Task: estimate the DD-RSH-CAM result for Hf4O4TeS3 in Pmm2 (remark: doubtful: the cells may differ in a second way, such as a distortion that only some of them made, so their differences needn't come from the stated change).
Answer: calculated band gap E<sub>g</sub> 1.24 eV

Q: What does HSE give for Ni<sub>9</sub>ZnP<sub>2</sub> in P4/mmm?
A: The calculated band gap E<sub>g</sub> is 0.00 eV.

Task: estimate the HSEsol result for MoCr3Al2C2 in P3m1 (-0.5% biaxial strain in the (10-10) plane).
Answer: calculated band gap E<sub>g</sub> 0.00 eV

Task: estimate the TM result for Cu6Fe2SnS8 in P-4m2 (+3% biaxial strain in the (001) plane) (remark: not the ground state).
Answer: calculated band gap E<sub>g</sub> 0.00 eV

Q: What does SOGGA give for NaCuCoTeSe in P3m1?
A: The calculated band gap E<sub>g</sub> is 0.00 eV.

Q: What does r²SCAN give for La<sub>4</sub>SnSbTe<sub>2</sub> in P2/m (on the lattice of La4SnAsTe2)?
A: The calculated band gap E<sub>g</sub> is 0.00 eV.

Q: What does rev-vdW-DF2 give for C<sub>4</sub>H<sub>9</sub>N<sub>7</sub> in P2<sub>1</sub>/m (at 8 GPa)?
A: The calculated band gap E<sub>g</sub> is 4.13 eV.

Task: estimate the HSE result for Gd<sub>2</sub>CN<sub>2</sub>O<sub>2</sub> in P-3m1 (+1.6% biaxial strain in the (0001) plane, other dimensions held).
Answer: calculated band gap E<sub>g</sub> 4.91 eV

Task: estimate the HISS result for ScGe<sub>2</sub> (scandium digermanide) in Cmcm (+3.38% shear strain between [100] and [001]).
Answer: calculated band gap E<sub>g</sub> 0.00 eV
As measured, unstrained ScGe2 (Cmcm) has a band gap of 0 eV (a metal, no gap).

Q: What does HSE give for HfZrIr<sub>2</sub>Co<sub>2</sub>Cd<sub>2</sub> in P-4m2?
A: The calculated band gap E<sub>g</sub> is 0.00 eV.

Task: estimate the DD-r2SCANH result for C6H9N3S2 in P21 (-3% biaxial strain in the (001) plane).
Answer: calculated band gap E<sub>g</sub> 3.87 eV

Q: What does HISS give for TiSnS<sub>2</sub>Se<sub>2</sub> in Cm (-2.4% uniaxial strain along [010], other dimensions held)?
A: The calculated band gap E<sub>g</sub> is 0.00 eV.